Simulation summary

zirconium(IV) telluride in No. 164, (0001)-plane biaxial strain: +2% | LDA+SOC | average DOS within approximately ±0.2 eV of the Fermi level 0.334 states/eV per atom | mean carrier speed at the Fermi energy 4.710 10⁵ m/s
indium gallium phosphide InGa₃P₄ in No. 160, (112̄0)-plane biaxial strain: +0.8% | PBEsol | V/N 21.6 Å3/atom
AuCu2Sn3 in P-3m1 | PBE | average DOS within approximately ±0.4 eV of the Fermi level 0.349 states/eV per atom
ZrSi in Fm-3m | SevenNet-l3i5 (machine-learned potential) | V/N 19.9 Å3/atom; vs experimental value: ZrSi (Cmcm): volume 17.49 Å³/atom (diffraction)
InBAlAs₃ in No. 44 | PET-OMAD-S (machine-learned potential) | bulk modulus K 76 GPa
wurtzite indium monoantimonide in No. 186, (0001)-plane biaxial strain: -1.5% | PBE | lowest optical phonon frequency at Γ (imaginary shown as negative) 29.37 1/cm
AuCu3-type ScIn₃ in No. 221, -1.2% [111] uniaxial strain | LDA | calculated band gap Eg 0.00 eV
indium aluminum oxide InAl₃O₆ in No. 146 | PBEsol | cell length a 4.974 Å | c-axis lattice parameter 13.35 Å | mass density 5.081 g/cc | mean nearest-neighbor separation 1.904 Å | shortest In nearest-neighbour distance 2.064 Å | maximum first-shell bond length around indium 2.278 Å
zinc-blende AlAs in F-43m, +2.25% biaxial strain in the (001) plane, other dimensions held | PBEsol | strain energy 11.03 meV atom⁻¹ | average in-plane normal stress (+ tensile, − compressive) 3.324 GPa
intermetallic Pt₃Hg in No. 221, (111)-plane biaxial strain: +0.8% | PET-OMAD-S (machine-learned potential) | lowest optical phonon frequency at Γ (imaginary shown as negative) 99.46 1/cm
ZrGeSi₂O₈ in No. 10, (100)-plane biaxial strain: +1% | PBE | cell length a 4.421 Å | unit cell dimension b 2.919 Å | c-axis lattice parameter 9.091 Å | mass density 4.928 g/cc | mean nearest-neighbor separation 1.853 Å | shortest Si nearest-neighbour distance 1.801 Å
Ag6InSn in Pmm2, +1.5% biaxial strain in the (100) plane, other dimensions held | r2SCAN | average DOS within approximately ±0.2 eV of the Fermi level 0.295 states/eV per atom
gold indium oxide AuInO₂ in No. 194, -2.4% [112̄0] uniaxial strain | PBEsol | strain energy 3.507 meV atom⁻¹ | σ (uniaxial, tension positive) -3.009 GPa
intermetallic Au₂In in No. 139 | PBEsol | formation energy from the elements -0.16 eV/atom
molybdenum vanadium nitride MoVN₂ in No. 25 | PBEsol | lowest optical phonon frequency at Γ (imaginary shown as negative) 236.3 1/cm
WSeTe, sheet | HSE06 | calculated band gap Eg 1.98 eV